V3Ta3Se4 in No. 38 by vdW-DF3-opt1 => calculated electronic band gap 0.00 eV
Co2NbMg in No. 123 by r2SCAN-L => calculated electronic band gap 0.00 eV
ordered Mg0.75Zn0.25Se in No. 38, biaxial ε_∥ = +1%, (010) plane by DFT-HSE06 => calculated electronic band gap 3.08 eV
ordered Mg0.5Zn0.5O in No. 160, biaxial ε_∥ = +2%, (0001) plane by HSE06@PBE => calculated electronic band gap 3.38 eV [observed: Mg0.5Zn0.5O (alloy): band gap 4.5 eV (film)]
Al2InSc4N7 in No. 160 by DFT-r2SCAN => calculated electronic band gap 1.20 eV
AuAgBa2O4 in No. 12, under +3.38% shear between [100] and [001] by DFT-PBEsol => calculated electronic band gap 0.58 eV
zirconium germanate (ZrGeO4) in No. 65 by DD-r2SCANH => calculated electronic band gap 3.77 eV
Mo2SrBaO8 in No. 6, biaxial ε_∥ = +0.8%, (100) plane by DSH => calculated electronic band gap 7.58 eV [observed: Mo2SrBaO8 (alloy, I41/a): band gap 4.71 eV (nanostructure, UV-visible absorption)]
Pt2CoMn9 in No. 164 by HISS (remark: not the ground state) => calculated electronic band gap 0.00 eV
Na2MgCl4 in Cmmm by GW (G₀W₀@HSE06) => calculated electronic band gap 8.67 eV
W4Ag in I4/m by MS-PBEl => calculated electronic band gap 0.00 eV
NH4At in No. 44, biaxial ε_∥ = +1%, (001) plane by DFT-PBEsol => calculated electronic band gap 2.93 eV
Hf2GeN in No. 194, biaxial ε_∥ = +2.4%, (0001) plane by LAK => calculated electronic band gap 0.00 eV
LiTeF6 in No. 225 by HSEsol => calculated electronic band gap 0.00 eV
RhIr in No. 59 by DFT-HSE06 => calculated electronic band gap 0.00 eV
SnHf2SSe5 in No. 156 by DFT (LDA) => calculated electronic band gap 0.30 eV
Pb3Sn3S4Se2 in P3m1, +2% uniaxial strain along [0001] by B3PW91 => calculated electronic band gap 1.00 eV
ordered Mg0.5Zn0.5Se in No. 156, P = 3 GPa by DFT-HSE06 => calculated electronic band gap 2.95 eV
gamma-magnesium orthosilicate, -3% [111] uniaxial strain by DD-RSH-CAM => calculated electronic band gap 9.19 eV [observed: unstrained Mg2SiO4 (forsterite, Pnma): band gap 8.7 eV (300 K, normal-incidence specular reflectance)]
Cs3RbHFBr2 in Pm by DD-RSH-CAM => calculated electronic band gap 6.29 eV
TiTaGaC in P-3m1 by DFT-HSE06 => calculated electronic band gap 0.00 eV
AlWNb6 in No. 200 by WC => calculated electronic band gap 0.00 eV
HgPb3S2Te2 in No. 156 by B1WC => calculated electronic band gap 0.69 eV
Al3Ni5 in No. 65, biaxial ε_∥ = +2%, (100) plane by DFT-HSE06 => calculated electronic band gap 0.00 eV
ordered Ge0.5Si0.5C in No. 115, biaxial ε_∥ = +1%, (001) plane by TASK => calculated electronic band gap 2.22 eV
Ga3AlSb4 in P-43m, at 8 GPa by DFT-PBEsol => calculated electronic band gap 0.64 eV
Al3NiCoRu in No. 99, biaxial ε_∥ = +2%, (110) plane by HSE03 => calculated electronic band gap 0.00 eV
AuIn2 in Fm-3m, +1.6% uniaxial strain along [111], other dimensions held by DFT-r2SCAN => calculated electronic band gap 0.00 eV [observed: unstrained AuIn2 (Fm-3m): band gap 0 eV (a metal, no gap)]
In3Sb2 in P-3m1 by PBEsol+D3 => calculated electronic band gap 0.00 eV
RbLi2InBr5Cl in P1 by DFT-PBEsol => calculated electronic band gap 2.96 eV
Zr2HfLu in No. 65, in the unit cell of ScHfZr2 by optB86b-vdW => calculated electronic band gap 0.00 eV
ScK2SbTe3S in No. 6, +2.4% uniaxial deformation along [001], cell otherwise fixed by TASK => calculated electronic band gap 2.06 eV